DFT results

Calculations on LiF2H (R-3m) with HSEsol yield a computed min. direct gap of 10.46 eV.
With TM, we obtain for C26H18N4Ni (Cmc21, no. 36) (under 1.5 GPa) a directionally averaged hole effective mass (harmonic mean) of 3.141 m_e.
Calculations on a 2D sheet of ZrSiTe (+3% uniaxial strain along the shortest lattice vector) with LAK yield a 2D uniaxial stress σ (positive in tension) of 5.055 N/m.
Experiment gives BaCu2GeS4 (P31) a volume of 21.65 Å³/atom (diffraction). Calculations on BaCu2GeS4 (I-42m, no. 121) with HSE06 yield an atomic volume of 21.7 A^3/atom.
With PBEsol, we obtain for CeCoSi (P4/nmm, no. 129) (uniaxial strain ∥ [001]: -0.75%) an atomic volume of 17.3 A^3/atom.
With GAM, we obtain for HfTiIr4Zn2 (I-4m2, no. 119) (+1.6% biaxial strain in (001), no Poisson relaxation) a computed band-gap energy of 0.00 eV.
Calculations on BaSrRhH5 (Imm2, no. 44) (uniaxial strain ∥ [100]: +2.4%) with vdW-DF-cx yield an elastic strain energy of 1.279 meV/atom and a σ_uniaxial (tensile > 0) of 1.148 GPa.
Calculations on PtRuNiSi3 (Pm, no. 6) with r2SCAN yield a computed band-gap energy of 0.00 eV.